Computed values

* MnCdCl4, free-standing 2D crystal: PBEsol+U largest spin moment on one atom 4.643 μB
* LiSrTiH6 (space group F-43m), -1% uniaxial strain along [111]: DFT-PBEsol largest spin moment on one atom 0.641 μB, energy relative to the unstrained cell 0.230 meV/atom, uniaxial stress, positive in tension -0.404 GPa
* Mn2Sr2O5 (space group No. 55), +0.75% equibiaxial strain in (010): DFT-r2SCAN (remark: not the ground state) largest spin moment on one atom 3.643 μB, energy relative to the unstrained cell 0.871 meV/atom, mean in-plane stress, positive in tension 1.727 GPa [measured: Mn2Sr2O5 (Pbam): ordered moment = 3.44 μB (for Mn, at 20 K, by neutron diffraction, on a powder)]
* Mg3CoF8 (space group Cmmm), +2% biaxial strain in the (100) plane, other dimensions held: DFT-PBEsol largest spin moment on one atom 2.689 μB, mean in-plane stress, positive in tension 4.975 GPa
* Mn2Ta3B (space group No. 213): DFT-PBE largest spin moment on one atom 2.680 μB
* TiNiNa2O4 (space group No. 10), ε_biax = +1.5% in the (100) plane, all other strains zero: DFT-HSE06 largest spin moment on one atom 1.699 μB
* Bi2MnTe4 (space group No. 166), -3% equibiaxial strain in (0001): DFT (LDA) largest spin moment on one atom 4.563 μB [measured: unstrained Bi2MnTe4 (R-3m): ordered moment = 4.04 μB (for Mn, 10 K, neutron powder diffraction)]
* Co2SrGe2O8 (space group No. 1): PBE+U largest spin moment on one atom 3.040 μB